{"compound": "La3Si2", "space_group": "P4/mbm, no. 127", "method": "PET-OMat-S (machine-learned potential)", "heat of formation [eV per atom]": -0.63}
{"compound": "Hg", "space_group": "P6/mmm, no. 191", "method": "DFT (PBE)", "remark": "doubtful", "a-axis lattice constant [Å]": 5.535, "c-axis lattice parameter [Å]": 3.253, "mean nearest-neighbor separation [Å]": 3.215, "minimum Hg–neighbor distance d_min [Å]": 3.196}
{"compound": "VHfN2", "space_group": "Imm2, no. 44", "system": "at the lattice parameters of NbVN2", "method": "revPBE", "magnetic moment per atom [μB/atom]": 0.20}
{"compound": "SnHfSrBaO6", "space_group": "P4/nmm, no. 129", "method": "DFT (PBEsol)", "cell volume per atom [Å³ per atom]": 13.9}
{"compound": "In2GaBN4", "space_group": "Pm", "method": "PBE0@PBE", "computed VBM–CBM gap [eV]": 2.38}
{"compound": "ordered In0.5Al0.5P", "space_group": "P-4m2, no. 115", "system": "under biaxial strain of +1% in the (001) plane, other dimensions fixed", "method": "CHGNet 0.3.0+D3(BJ) (machine-learned potential)", "E(ε) − E(0) [meV/atom]": 2.172, "average of the two in-plane principal stresses (tension taken as positive) [GPa]": 1.536}
{"compound": "Zr2CoNiIn", "space_group": "Cmmm", "system": "+1.5% biaxial strain in the (001) plane, other dimensions held", "method": "PET-OMat-S (machine-learned potential)", "E(ε) − E(0) [meV/atom]": 6.500, "average of the two in-plane principal stresses (tension taken as positive) [GPa]": 3.894}
{"compound": "ordered CdS0.25Se0.25Te0.5", "space_group": "Pm, no. 6", "system": "under 2 GPa", "method": "DFT-LDA", "cell volume per atom [Å³ per atom]": 28.6}
{"compound": "GeSi2", "space_group": "C2/c", "system": "-3.6% biaxial strain in the (001) plane, other dimensions held", "method": "DFT (PBE)", "average of the two in-plane principal stresses (tension taken as positive) [GPa]": -8.775}
{"compound": "ordered RuGe0.25Sn0.75", "space_group": "R3, no. 146", "method": "DFT (PBE)", "mass density [g/cc]": 10.24, "mean nearest-neighbor separation [Å]": 2.586, "a-axis lattice constant [Å]": 7.329, "c-axis lattice parameter [Å]": 8.712, "Sn-site bond length averaged over the 13 nearest neighbours [Å]": 2.960}
{"compound": "hcp Hf", "space_group": "P63/mmc", "method": "DFT (PBE)", "cell volume per atom [Å³ per atom]": 22.4, "measured": "volume = 22.38 Å³/atom (diffraction)"}
{"compound": "Zn2AuPd4Zr", "space_group": "R-3m, no. 166", "method": "PET-MAD-S 1.6 (machine-learned potential)", "softest optical mode frequency at q = 0 (negative if unstable) [1/cm]": 40.87}
{"compound": "Nb2TiCN2", "space_group": "P3m1, no. 156", "method": "PET-OMAD-S (machine-learned potential)", "heat of formation [eV per atom]": -1.22}
{"compound": "spinel CdY2S4", "method": "DFT (PBE)", "heat of formation [eV per atom]": -1.69}
{"compound": "Si5C7", "space_group": "Cm, no. 8", "method": "DFT (PBEsol)", "cell volume per atom [Å³ per atom]": 10.4}
{"compound": "SiP", "system": "sheet, +1% biaxial strain in its plane", "method": "HSE06@PBE", "ionization potential (IP) [eV]": 6.16}